At the DFT-PBE level, cubic dimagnesium germanide shows a volume of 22.1 Å^3/atom.

According to DFT-PBE, TlMnF3 (thallium manganese trifluoride) in No. 221 (+1.5% uniaxial strain parallel to [001]) has a volume of 16.0 Å^3/atom.

At the DFT (r2SCAN) level, La2ScAlO6 in No. 123 shows a volume of 12.1 Å^3/atom.

At the r²SCAN+D3(BJ) level, SnReS2Se2 in P3m1 (-3% biaxial strain in the (0001) plane) shows a volume of 20.6 Å^3/atom.

According to SevenNet-0 (machine-learned potential), Sr2TiNbO6 in No. 123 (-3% uniaxial strain parallel to [100]) has a volume of 12.8 Å^3/atom.

According to PET-OMat-S+D3(BJ) (machine-learned potential), PF5 (phosphorus(V) fluoride) in No. 87 has a volume of 12.4 Å^3/atom.

According to DFT-PBEsol, W6NiZn in No. 200 has a volume of 14.7 Å^3/atom.

At the DFT-PBEsol level, CsAuBr2Cl in No. 8 shows a volume of 31.8 Å^3/atom.

Experimentally, HfPtSi (Pnma) has a volume of 15.91 Å³/atom (diffraction). At the DFT (r2SCAN) level, HfPtSi in No. 62 shows a volume of 16.0 Å^3/atom.

According to PET-OMat-S (machine-learned potential), Hf2ZrNbSi4 in No. 25 has a volume of 17.4 Å^3/atom.

When SrHg (Pm-3m) is measured, the volume is 30.93 Å³/atom (diffraction). At the PBE+D3 level, SrHg in No. 221 shows a volume of 31.2 Å^3/atom.

As measured, unstrained Si3N4 (P63/m) has a volume of 10.39 Å³/atom (150 K, diffraction). At the DFT-PBEsol level, willemite-II Si3N4 in I-43d (-1.2% biaxial strain in the (111) plane) shows a volume of 9.4 Å^3/atom.